Simulation summary

1. D03 Fe3Si: DFT (r2SCAN) mean density of states in a window of roughly ±0.4 eV centred on E_F 0.734 states/eV per atom, spin polarization ratio near the Fermi energy -42.20 %, maximum atom-resolved spin moment 2.658 μB; vs measured: ordered moment = 2.2 μB (for Fe)